First-principles data

| Formula | Symmetry | Theory | Formation enthalpy [eV/atom] | experiment |
|---|---|---|---|---|
| LiH$_6$AsO$_6$ | P3 | r²SCAN+rVV10 | -1.3 | - |
| Na$_4$O(OH)$_2$ | Pbam | r²SCAN+rVV10 | -1.4 | - |
| Be$_2$BPN$_4$ | I$\bar{4}$ | r²SCAN | -1.2 | - |
| LiNi2Ga | Fm-3m | PBE | -0.3 | - |
| RhZn | Pm$\bar{3}$m | PBE | -0.4 | - |
| SrFeCuAs$_2$ | I$\bar{4}$m2 | r²SCAN | -0.6 | - |
| dittmarite-type KNiPO$_4$·H$_2$O | - | r²SCAN+U | -1.9 | - |
| Mn$_5$CoGa$_2$ | Pmn2$_1$ | r²SCAN | -0.2 | - |
| CaBe(CO$_3$)$_2$ | P$\bar{4}$ | r²SCAN | -2.2 | - |
| Sm3Ni5Zn | P-3m1 | PBE | -0.3 | - |
| PtAl$_2$Br$_8$ | C2/m | r²SCAN+rVV10 | -1.0 | - |
| Na$_2$Fe$_5$O$_7$ | C2 | r²SCAN | -1.5 | - |
| RbGd$_2$F$_7$ | P$\bar{4}$2$_1$m | PBE | -3.8 | - |
| EuMg2FeH8 | P-3m1 | r²SCAN | -0.4 | - |
| NaLu$_2$OF$_5$ | P1 | r²SCAN | -4.0 | - |
| Mn$_2$IrGe | P4/mmm | r²SCAN | -0.3 | - |
| LiMnO$_2$ | P2$_1$/c | r²SCAN+U+rVV10 | -2.2 | LiMnO2 (Pmmn): formation enthalpy = -839.4 kJ/mol (powder, 300 K) |
| Chevrel-phase YMo$_6$S$_8$ | R$\bar{3}$ | r²SCAN | -1.1 | - |
| TiTaC2 | P63/mmc | r²SCAN | -0.9 | - |
| YFe$_8$Si$_4$ | I4/mmm | r²SCAN | -0.3 | - |
| RbSbSe$_3$ | C2/m | optB86b-vdW | -0.5 | - |
| Sr$_2$RhH$_5$ | I4mm | r²SCAN+rVV10 | -0.7 | - |
| ScVBO$_4$ | Pnma | HSE06 | -3.0 | - |
| BaPtSn | P2$_1$3 | r²SCAN | -1.0 | - |
| YPt$_2$Al | Fm$\bar{3}$m | r²SCAN | -1.0 | - |
| Mn$_2$(OH)$_3$Br | P1 | PBE | -1.0 | - |
| SrCa$_2$Hf$_3$N$_6$ | C2/m | r²SCAN | -1.7 | - |
| Np$_2$AsTe | P4/mmm | PBE | -0.6 | - |
| CmHfTa3C5 | P63mc | r²SCAN | -0.7 | - |
| Ag2WBr6 | C2/m | r²SCAN+rVV10 | -0.4 | - |
| CrTiO$_3$ | Cc | r²SCAN+U | -2.7 | - |
| KNa$_2$TlBr$_4$ | Imma | r²SCAN | -1.6 | - |